| Compound | Symmetry | Functional | Formation enthalpy [eV/atom] | measured |
|---|---|---|---|---|
| orthorhombic diboron trisulfide | Cmc2_1, #36 | HSE06+D3 | -0.35 | B2S3 (phase not stated): formation enthalpy = -56.6 kcal/mol (298 K) |
| monoclinic tantala | C2, #5 | hybrid DFT (HSE06) | -2.94 | Ta2O5 (phase not stated): formation enthalpy = -3.04 eV/atom (293 K) |
| monoclinic Cu3O19Ta7 | C2, #5 | r2SCAN+U | -2.77 | - |
| zircon-type neodymium orthophosphate | - | r2SCAN+rVV10 | -3.29 | NdPO4 (monazite, P21/c): formation enthalpy = -1965 kJ/mol, or -3.394 eV/atom (powder, 298.15 K, high temperature drop solution calorimetry) |